Simulation summary

PET-OMat-S (machine-learned potential) run on alpha-Li3N, under biaxial strain of -1.2% in the (0001) plane finished: energy difference ΔE with respect to the unstrained lattice = 1.676 meV atom⁻¹, mean in-plane stress (negative in compression) = -2.068 GPa
r²SCAN+rVV10 run on hexagonal NiO3Sr, at a pressure of 6 GPa finished: directionally averaged hole effective mass (harmonic mean) = 3.448 m0
PBEsol+DMFT run on C54 TiGe2 in Fddd, +1% biaxial strain in the (010) plane finished: largest long-lived d-shell local moment in the paramagnetic state = 0.095 Bohr magnetons, largest instantaneous d-electron local moment = 1.638 Bohr magnetons, quasiparticle mass enhancement = 1.118
r²SCAN run on cubic GaRhV6 in Pm-3, cubic, under biaxial strain of -0.75% in the (110) plane finished: DOS near E_F (about ±0.2 eV) = 0.966 states/eV per atom, energy difference ΔE with respect to the unstrained lattice = 1.728 meV atom⁻¹, mean in-plane stress (negative in compression) = -2.685 GPa
GW (G0W0@HSE06) run on tetragonal LaRh2ScTe2 in P-4m2, tetragonal finished: computed direct gap E_g,dir = 1.028 eV
r²SCAN+rVV10 run on trigonal C4TaTi2V3 in P-3m1, trigonal, at a pressure of 16 GPa finished: volume = 11 Å3/atom
HSE06 run on hexagonal CdF6Mo in P6_3/mmc, hexagonal finished: computed energy band gap = 0.0 eV
r²SCAN+D3(BJ) run on monoclinic Bi4SSe7 in Cm, monoclinic, -0.8% uniaxial deformation along [010] finished: computed direct gap E_g,dir = 1.022 eV
PBEsol run on double perovskite Ba2CdWO6 in Fm-3m finished: computed energy band gap = 3.0 eV
r²SCAN run on scrutinyite (O2Pb), uniaxial ε_[100] = -2.4%, ε_⊥ = 0 finished: mean nearest-neighbour distance = 2.123 Å, minimum distance from Pb to its nearest neighbors = 2.123 Å, longest Pb–neighbour distance in the first coordination sphere = 2.221 Å
r²SCAN run on FeAl in Pm-3m finished: volume = 12 Å3/atom [measured: volume = 12.32 Å³/atom (diffraction)]
r²SCAN run on KAcFeH6 in P3m1 finished: C33 = 44.45 GPa, C44 = 17.64 GPa, Poisson's ratio (Hill) = 0.227, longitudinal acoustic velocity (polycrystalline average) = 3.719 km s⁻¹, transverse sound velocity v_t of the polycrystalline aggregate = 2.210 km s⁻¹, θ_D from elastic constants = 324.1 K
PBEsol run on monoclinic As2Nb in C2/m, monoclinic, under biaxial strain of +2.4% in the (001) plane finished: energy difference ΔE with respect to the unstrained lattice = 17.70 meV atom⁻¹, mean in-plane stress (negative in compression) = 6.201 GPa
r²SCAN+rVV10 run on Ga2AlN2P in P63mc, -3% uniaxial strain along [1-100] finished: volume = 14 Å3/atom
r²SCAN+D3(BJ) run on monoclinic Mo2S3Se3W in Cm, monoclinic finished: formation enthalpy = -0.9 eV atom⁻¹
MS1 run on hexagonal AgCu2InPd2 in P-6m2, hexagonal, at a pressure of 8 GPa finished: DOS near E_F (about ±0.2 eV) = 0.350 states/eV per atom
PET-OMat-S (machine-learned potential) run on trigonal Co5Cu4Ge2Sb in P3m1, trigonal finished: incompressibility = 142 GPa
r²SCAN run on rhombohedral AlFe3Mg2 in R-3m, rhombohedral finished: net magnetic moment μ = 1.2 Bohr magnetons per atom
r²SCAN run on CdInBr3 in Pnma finished: volume = 31 Å3/atom
optB88-vdW run on MoZn5 in P-62m finished: computed energy band gap = 0.0 eV
PBEsol run on orthorhombic CoMn5Si6 in Immm, orthorhombic (remark: not the ground state) finished: lowest zone-center optical phonon frequency (negative if imaginary) = 117.1 cm^-1
HSE06+D3 run on monoclinic C7H8N4Te in P2_1, monoclinic, (010) biaxial strain, ε_∥ = -3%, ε_⊥ = 0 (remark: doubtful) finished: directionally averaged hole effective mass (harmonic mean) = 7.253 m0
r²SCAN+D3(BJ) run on C14H8CuAs6O2 in P-1, at 3 GPa finished: volume = 12 Å3/atom
HSE06 run on tetragonal CaO2 in I4_1/amd, tetragonal (remark: doubtful) finished: computed energy band gap = 1.2 eV
GFN1-xTB (tight binding) run on monoclinic As5B6Sb in Pm, monoclinic finished: volume = 14 Å3/atom
EAM (force field) run on tetragonal CoCu5Pt2 in I4/mmm, tetragonal finished: incompressibility = 153 GPa
PBE run on Sm3Cr4Ge4 in Immm finished: length of lattice vector a = 3.923 Å, lattice constant b = 4.209 Å, cell parameter along the c axis = 26.89 Å
BEEF-vdW run on triclinic Ba2GeSiTe6 in P-1, triclinic, P-1-ordered, unlike-pair fraction 100% (remark: doubtful: it includes the strain energy of another functional's geometry) finished: energy relative to the P1 ordering = -0.753 meV atom⁻¹
r²SCAN run on orthorhombic Sc2Te3 in Fddd, orthorhombic, (100) biaxial strain, ε_∥ = +1.5%, ε_⊥ = 0 finished: energy difference ΔE with respect to the unstrained lattice = 3.703 meV atom⁻¹, mean in-plane stress (negative in compression) = 1.333 GPa
HSE06 run on Na2Zn7Al in P-4m2 finished: computed energy band gap = 0.0 eV
rMS-RPBEl run on tetragonal Bi2O2Te in I4/mmm, tetragonal (remark: doubtful: it includes the strain energy of another functional's geometry) finished: formation enthalpy = -0.7 eV atom⁻¹
r²SCAN run on trigonal Hg2Sb2Zn in P3m1, trigonal, under biaxial strain of +0.5% in the (0001) plane finished: length of lattice vector a = 4.405 Å, cell parameter along the c axis = 7.820 Å, crystal density = 8.972 g cm⁻³, mean nearest-neighbour distance = 2.875 Å, minimum distance from Sb to its nearest neighbors = 2.779 Å, longest Sb–neighbour distance in the first coordination sphere = 3.150 Å